First-principles data

HLE17 predicts that Pb₂CaSnTe₄ in P2/m, no. 10 (remark: doubtful) has a mh* (harmonic average over directions) of 0.133 mₑ.
PBEsol gives SrLu₂Se₄ in Fd3̄m, no. 227 an ε(0) of 13.
HSE06 predicts that Ba₂As in I4/mmm, no. 139 has a wavenumber of the lowest-lying optical phonon at the Brillouin zone centre (negative if imaginary) of -41.33 cm⁻¹.
PET-MAD-S 1.6 (machine-learned potential) predicts that Na₆OPo₂ in P3̄m1, no. 164 (remark: without LO-TO splitting) has an ω_max(Γ) of 355 cm⁻¹.
MACE-MPA-0 (machine-learned potential) predicts that ScHf3Nb2 in P-62m has a ΔHf of 0.1 eV atom⁻¹.
LDA gives NbMoN in P4/nmm, no. 129 a volume per atom of 12 A^3/atom.
PBEsol gives Li₅InO₄ in C2/m, no. 12 an ε(0) of 8.
rev-vdW-DF2 predicts that CaCuO2 in P4/mmm (+2% uniaxial strain along [100], other dimensions held) (remark: without LO-TO splitting) has an ω_max(Γ) of 587 cm⁻¹. When CaCuO2 (infinite-layer, P4/mmm) is measured, the highest zone-centre phonon is 573 cm⁻¹ (film, 300 K, infrared reflectivity).
PBEsol gives KTlCu2BrCl3 in P1 an electron band mass of 3.04 mₑ.
PBEsol+D3(BJ) predicts that SrGaPO in P3m1, no. 156 (lattice parameters set to BaGaPO values) has a calculated minimum direct energy gap of 1.549 eV.
r2SCAN predicts that MgHf₃N₄ in Pm3̄m, no. 221 has an average DOS within approximately ±0.2 eV of the Fermi level of 0.147 states/eV per atom.
PBEsol predicts that Al₃P₂Sb in P4̄m2, no. 115 has a wavenumber of the lowest-lying optical phonon at the Brillouin zone centre (negative if imaginary) of 47.94 cm⁻¹.
r2SCAN predicts that CsGeSbCl₆ in P312, no. 149 has a wavenumber of the lowest-lying optical phonon at the Brillouin zone centre (negative if imaginary) of -116.6 cm⁻¹, a mean electronic dielectric constant ε∞ of 3.163, a static refractive index n(0) averaged over directions of 1.779 and a signed birefringence (nε − nω) of -0.229.
PBEsol gives ilmenite-type zinc metastannate (under biaxial strain of -1.5% in the (0001) plane) (remark: without LO-TO splitting) an ω_max(Γ) of 624 cm⁻¹.
SCAN+rVV10 gives CsKAg2O4 in C2 (-2% biaxial strain in the (001) plane) a volume per atom of 21 A^3/atom.
PBEsol gives Zn₂SiO₄ (zinc silicate) in I4̄2d, no. 122 (remark: without LO-TO splitting) an ω_max(Γ) of 909 cm⁻¹.
r2SCAN+D3(BJ)-ATM gives Rb₂TlTaSe₄ in I4̄2m, no. 121 a ΔHf of -1.1 eV atom⁻¹.
PBEsol predicts that Ga7NAs6 in R3 has a C33 of 161.2 GPa, a C44 of 41.26 GPa, a Hill-averaged Poisson ratio of 0.252, a calculated Vickers hardness (empirical relation) of 7.035 GPa, a polycrystalline longitudinal elastic wave velocity vl of 5.057 km s⁻¹ and a polycrystalline transverse sound velocity of 2.913 km s⁻¹.
WC gives ZrW2Si2 in P4/mbm an average DOS within approximately ±0.2 eV of the Fermi level of 0.658 states/eV per atom.
PET-OMat-S+D3(BJ) (machine-learned potential) predicts that Zr₂Sn₂PtS₁₀ in P3̄m1, no. 164 has a volume per atom of 21 A^3/atom.
PBEsol gives Hf₂AlSi₂ in Immm, no. 71 (under biaxial strain of +1.6% in the (010) plane) (remark: without LO-TO splitting) an ω_max(Γ) of 452 cm⁻¹.
PET-MAD-S 1.6 (machine-learned potential) gives Cs₄Na₄PoTe₃ in I4mm, no. 107 a volume per atom of 41 A^3/atom.
HSE06 predicts that SrCuGa in P4/nmm, no. 129 has a calculated electronic band gap of 0.0 eV.
PBEsol gives GaPSe₃Te in P1, no. 1 a lattice parameter a of 5.661 Å, a cell parameter along the b axis of 5.882 Å, a lattice parameter c of 6.252 Å, a ρ_calc of 4.785 g/cm3, a mean distance to the closest neighbouring atom of 2.306 Å and an average distance from P to its 4 nearest neighbors of 2.296 Å.